Calculated properties

| Crystal | Space group | Case | Theory | Result | measured |
|---|---|---|---|---|---|
| NaCl-type mercury telluride | - | - | PW91 | DOS within ~0.2 eV of E$_F$ 0.635 states/eV per atom; mean magnitude of the group velocity on the Fermi surface 7.588 10⁵ m/s | - |
| monoclinic Ca$_2$Ti$_2$MnO$_8$ | C2/m | -1% biaxial strain in the (001) plane | DFT (PBEsol) | min. optical phonon freq. at Γ (imag. as negative) 110.3 cm⁻¹ | - |
| monoclinic NbW$_3$S$_7$Se | Pm | -0.75% uniaxial strain along [010] | PBE+D3(BJ) | total energy per atom referenced to zero strain 0.709 meV atom⁻¹; tension-positive uniaxial stress -1.663 GPa | - |
| tetragonal Ba$_2$ScGaO$_4$F$_2$ | I4/mmm | - | DFT (PBEsol) | calculated band-gap energy 3.47 eV | - |
| PtIrGeSi | Pmn21 | -2% uniaxial strain along [010] | DFT (PBEsol) | lattice parameter a 3.624 Å; unit-cell parameter b 5.391 Å; c-axis length 6.132 Å; ρ$_{calc}$ 13.53 g/cm³; nearest-neighbor distance averaged over all atoms 2.435 Å; minimum distance from Pt to its nearest neighbors 2.442 Å | - |
| trigonal NiCo$_2$Al$_2$ | P3m1 | - | MACE-MPA-0 (machine-learned potential) | volume 13.2 A^3/atom | - |
| Sr2ZnMoO6 | Fm-3m | +2% uniaxial strain along [001] | DFT (PBE) | calculated band-gap energy 2.05 eV | unstrained Sr2ZnMoO6 (I4/m): band gap = 2.7 eV (powder, diffuse reflectance) |
| Ga3AlN4 | Pm | -2% biaxial strain in the (001) plane | HSE06@PBE | calculated band-gap energy 3.91 eV | Al0.25Ga0.75N (alloy): optical gap = 4.2 eV (film, nanostructure, 10 K, approximate absorption edge, waveguide layer in GaN quantum dot heterostructure, photoluminescence excitation) |